Computed values

vdW-DF2 run on Ba2AgAuIn (Imm2), +1.2% uniaxial strain along [010] (remark: doubtful: it relaxed to a cell whose proportions differ from the given one's by over 8%) finished: volume = 35.9 Å³/atom
MACE-MPA-0 (machine-learned potential) run on ordered HgS0.8Te0.2 (I-4) finished: volume = 29.0 Å³/atom
HSE06 run on HfPd2In (P4/mmm), +1.6% (001) biaxial strain finished: volume = 18.5 Å³/atom
GGA-PBEsol run on LiCaLuF6 (P3) finished: volume = 11.1 Å³/atom
MACE-MPA-0 (machine-learned potential) run on TiAu2Ag6 (C2/m) finished: volume = 17.8 Å³/atom
SevenNet-l3i5 (machine-learned potential) run on ordered Cd0.2Hg0.4Zn0.4Te (R3m) finished: volume = 33.8 Å³/atom
WC run on rhombohedral Bi (R-3m) finished: volume = 34.7 Å³/atom [experimental value: volume 35.38 Å³/atom (diffraction)]
HSE06 run on LuScMn4C4 (F222), +1.2% (001) biaxial strain finished: volume = 10.8 Å³/atom